Calculated properties

formula  space group  case  functional  remark  result  experimental value
orthorhombic NbTi$_3$Si$_4$  Pmmm  neutral vacancy on the Si sublattice (site 2 of 2), 32-atom simulation cell  PBEsol  -  density of electronic states g(E) within roughly 0.4 eV on either side of the Fermi level 0.662 states/eV per atom  -
PdNb$_2$S$_6$  -  two-dimensional crystal  LDA  -  density of electronic states g(E) within roughly 0.4 eV on either side of the Fermi level 0.168 states/eV per atom  -
Co2Ta3Nb3S12  P321  -  PBEsol  -  density of electronic states g(E) within roughly 0.4 eV on either side of the Fermi level 0.491 states/eV per atom; enthalpy of mixing ΔH$_{mix}$ from the P6322 end members CoTa$_3$S$_6$ and CoNb$_3$S$_6$ -0.687 meV/atom  -
tetragonal LaIrGe  I4$_1$md  -  PBEsol  -  density of electronic states g(E) within roughly 0.4 eV on either side of the Fermi level 0.671 states/eV per atom  -
orthorhombic Zr$_3$ScB$_2$C$_4$  Amm2  -  LDA  -  density of electronic states g(E) within roughly 0.4 eV on either side of the Fermi level 0.277 states/eV per atom  -
trigonal ordered W$_{0.5}$Mo$_{0.5}$N  P3m1  Hf at the W position (site 2 of 2), substituted fraction x = 1/8  PBE  -  density of electronic states g(E) within roughly 0.4 eV on either side of the Fermi level 0.435 states/eV per atom  -
trigonal W$_2$ReO$_9$  P$\bar{3}$m1  Ta at the W position, 16.7% Ta substitution  PBE  doubtful  density of electronic states g(E) within roughly 0.4 eV on either side of the Fermi level 0.124 states/eV per atom  -
orthorhombic ordered In$_{0.5}$Ga$_{0.5}$Sb  C222  -  LDA  -  density of electronic states g(E) within roughly 0.4 eV on either side of the Fermi level 0.411 states/eV per atom  -
monoclinic ordered Sn$_{0.1}$Ge$_{0.7}$Si$_{0.2}$  Cm  neutral vacancy on the Sn sublattice, 40-atom simulation cell  PBEsol  -  density of electronic states g(E) within roughly 0.4 eV on either side of the Fermi level 0.186 states/eV per atom  -
diamond-cubic Ge  Fd$\bar{3}$m  substitutional As, 3.12% As substitution  PBEsol  -  density of electronic states g(E) within roughly 0.4 eV on either side of the Fermi level 0.186 states/eV per atom  -
Ti$_2$CGe MAX phase  P6$_3$/mmc  Si at the C position, 25% Si substitution  rev-vdW-DF2  -  density of electronic states g(E) within roughly 0.4 eV on either side of the Fermi level 0.553 states/eV per atom  -
AcN  P63mc  -  PBEsol  -  density of electronic states g(E) within roughly 0.4 eV on either side of the Fermi level 0.109 states/eV per atom  -
Fe2B  I4/mcm  -  r²SCAN  -  density of electronic states g(E) within roughly 0.4 eV on either side of the Fermi level 0.479 states/eV per atom; spin polarization near the Fermi level -34.36 %; largest local spin magnetic moment μ$_{spin}$ 2.321 μ_B  ordered moment = 1.9 μB (tetragonal CuAl2-type, for Fe)
trigonal HfZrBr$_3$Cl$_3$  P31m  Se at the Cl position, 16.7% Se substitution  PBE+D3(BJ)  -  density of electronic states g(E) within roughly 0.4 eV on either side of the Fermi level 0.134 states/eV per atom  -
trigonal NbMoCN  P3m1  neutral Nb on the Mo site, 36-atom simulation cell  PBE  -  density of electronic states g(E) within roughly 0.4 eV on either side of the Fermi level 0.345 states/eV per atom  -
Ti4BNS2  #164  -  PBE  -  density of electronic states g(E) within roughly 0.4 eV on either side of the Fermi level 0.299 states/eV per atom  -
6R-CaSi$_2$  R$\bar{3}$m  Sr at the Ca position, substituted fraction x = 1/8  PBE  -  density of electronic states g(E) within roughly 0.4 eV on either side of the Fermi level 0.179 states/eV per atom  -
rhombohedral Ti$_2$Ta$_2$C$_3$  R3m  -  PBEsol  doubtful: the average over energy may be far from the value at the Fermi level itself, and can even change the other way  density of electronic states g(E) within roughly 0.4 eV on either side of the Fermi level 0.594 states/eV per atom  -
tetragonal Sr$_2$TiFeO$_6$  P4/mmm  -  r²SCAN  -  density of electronic states g(E) within roughly 0.4 eV on either side of the Fermi level 0.099 states/eV per atom; spin polarization near the Fermi level 14.65 %; largest local spin magnetic moment μ$_{spin}$ 3.010 μ_B  -
rhombohedral GeSb$_2$Se$_4$  R$\bar{3}$m  neutral native Ge interstitial, 28-atom supercell, +1.5% in-plane biaxial strain, (0001)-oriented in the ordered crystal's frame  r²SCAN  -  density of electronic states g(E) within roughly 0.4 eV on either side of the Fermi level 0.390 states/eV per atom  -
rock-salt SnAs  -  Sb at the As position, 12.5% Sb substitution  RPBE  doubtful  density of electronic states g(E) within roughly 0.4 eV on either side of the Fermi level 0.415 states/eV per atom  -
In2PSb  R3m  neutral P-on-Sb antisite, 28-atom cell  PBEsol  doubtful  density of electronic states g(E) within roughly 0.4 eV on either side of the Fermi level 0.053 states/eV per atom  -
RuCu2Al6  P-3m1  -  WC  -  density of electronic states g(E) within roughly 0.4 eV on either side of the Fermi level 0.379 states/eV per atom  -
rhombohedral TiTaCN  R3m  P at the C position, substituted fraction x = 1/7  PBEsol  -  density of electronic states g(E) within roughly 0.4 eV on either side of the Fermi level 0.363 states/eV per atom  -